DFT results

| formula | space group | case | experimental value | theory | remark | result |
|---|---|---|---|---|---|---|
| Na₆OPo₂ | P3̄m1, trigonal | - | - | DFT-r2SCAN | - | static relative permittivity 11.9 |
| CsZnTlF₄ | I4mm, tetragonal | under uniaxial strain of +1% in the [001] direction | - | DFT-HSE06 | - | calculated E_g (direct) 5.689 eV |
| MgScCu₂ | P6₃/mmc, hexagonal | at the lattice parameters of MgLaCu₂ | - | DFT-PBEsol | - | average nearest-neighbour interatomic distance 2.814 Å; average distance from the Sc site to its 8 nearest neighbors 2.988 Å |
| Cd₄SnS₅ | Imm2, orthorhombic | - | - | DD-r²SCANH | - | calculated E_g (direct) 2.500 eV |
| NaAgF2 | P63/mmc | - | - | vdW-DF | - | conduction-band effective mass 0.58 m_0 |
| 1T-ZrS2 | P-3m1 | - | band gap 1.68 eV (C6, indirect) | HSE06+D3(BJ) | - | calculated bandgap energy 1.66 eV |
| YAgO₂ | P2/m, monoclinic | - | - | rMS-RPBEl | - | formation energy per atom -2.06 eV/atom |
| WPt₂ | I4/mmm, tetragonal | - | - | optB86b-vdW | doubtful: the average over energy may be far from the value at the Fermi level itself, and can even change the other way | density of states N(E) averaged over approximately E_F ± 0.2 eV 0.585 states/eV per atom |
| Nb₃Mo₃AlSn | R3, rhombohedral | - | - | DFT-PBEsol | - | calculated bandgap energy 0.00 eV |
| Rh5Mg | Cmmm | - | - | PBEsol+DMFT | - | largest long-lived d-shell local moment in the paramagnetic state 0.161 Bohr magnetons; largest equal-time local magnetic moment of any d shell 1.284 Bohr magnetons; quasiparticle mass renormalization 1.247 |
| PdPt₅Fe₂ | I4/mmm, tetragonal | - | - | DFT-PBEsol | not the ground state | bulk modulus 246 GPa |
| InGaN2 | P-4m2 | at 20 GPa | In0.5Ga0.5N (alloy, wurtzite, P63mc): band gap 1.75 eV (film, 295 K, optical absorption) | PBEsol+D3(BJ) | - | calculated E_g (direct) 0.726 eV |